CaSi$_5$P$_5$F$_2$ [R3m] / r2SCAN+rVV10 / density 2.51 g/cm³ / energy above competing phases 34 meV/atom / cohesive energy 4.61 eV/atom
GdOI$_2$ [C2/m] / r2SCAN+rVV10 / largest atomic moment 6.86 μB / magnetisation 0.00 T / lead of parallel spins over the best other order -5 meV per magnetic atom
CsCaBi [P63/mmc] / hybrid DFT (HSE06) / calculated least direct gap 0.59 eV
Li$_2$Ca$_3$ [R$\bar{3}$m] / r2SCAN+rVV10 / calculated band gap 0.00 eV
lithium antimony hexafluoride [P312] / DFT (PBE) / density 3.77 g/cm³ / energy above competing phases 22 meV/atom / cohesive energy 3.89 eV/atom
ThRhAs [F$\bar{4}$3m] / DFT (r2SCAN) / net moment 0.00 μB per atom
LiGaO2 [P41212] / two-component LDA / positron lifetime in the perfect crystal 181 ps
UNiSi [Pnma] / DFT (r2SCAN) / volume 15.7 Å³ per atom
barium metaniobate [P6$_3$/m] / hybrid DFT (HSE06) / calculated least direct gap 5.60 eV [measured: BaNb2O6 (C2221): band gap 3.84 eV (powder, diffuse reflectance)]
cubic dipotassium hexafluoromanganate / r2SCAN+U / calculated least direct gap 4.13 eV
cobaltosic oxide [I222] / r2SCAN+U / calculated band gap 0.96 eV
BiSbF$_8$ [P2$_1$/m] / r2SCAN+D4 / net moment 0.00 μB per atom
MnNiP [P4/nmm] / DFT (PBE) / energy of formation -0.52 eV per atom
Li3HS [Pm-3m] / DFT (PBE) / energy of formation -0.93 eV per atom
Rh$_3$TiTe$_6$ [P$\bar{3}$1c] / DFT (r2SCAN) / volume 24.0 Å³ per atom
Al2V2O(BO3)3 [P321] / DFT (PBE) / net moment 0.29 μB per atom
Zn$_2$Ni$_3$SbO$_8$ [R$\bar{3}$m] / DFT (r2SCAN) / volume 10.7 Å³ per atom
LiCo$_2$O$_3$ [Immm] / DFT (r2SCAN) / net moment 0.00 μB per atom
CsMo$_3$Se$_3$ [P6$_3$/m] / hybrid DFT (HSE06) / volume 26.5 Å³ per atom
K2Pt3Ga [R-3m] / rev-vdW-DF2 / density 10.34 g/cm³ / states at Fermi level 0.36 per eV per atom
Co$_2$V$_3$O$_5$(OH)$_3$ [R3] / DFT (r2SCAN) / calculated band gap 0.43 eV
AgBi$_2$O$_2$I$_3$ [C222$_1$] / r2SCAN+rVV10 / density 7.39 g/cm³ / cohesive energy 3.10 eV/atom / states at Fermi level 0.114 per eV per atom
TlFe4Te5 [Pmm2] / DFT (r2SCAN) / density 6.90 g/cm³ / cohesive energy 3.19 eV/atom / states at Fermi level 0.567 per eV per atom
Na$_3$ScTiS$_5$ [Cm] / hybrid DFT (HSE06) / calculated least direct gap 1.58 eV